Simulation summary

crystal & space group & system & method & calculated largest eigenvalue gap in the neighborhood of the Fermi level [eV] & calculated highest occupied to lowest unoccupied eigenvalue gap [eV] & observed \\
\hline
triclinic Ga$_{6}$Al$_{2}$P$_{7}$Sb & P1 & In$_\text{Al}$ defect (next to 2 P and 2 Sb), 1 of 4 replaced & r2SCANh & 1.297 & 1.297 & - \\
rutile GeO2 & P42/mnm & Te substituting for Ge, 1 in 8 & DD-RSH-CAM & 2.687 & 2.687 & undoped GeO2 (rutile, P42/mnm): band gap 4.68 eV (10 K, optical absorption) \\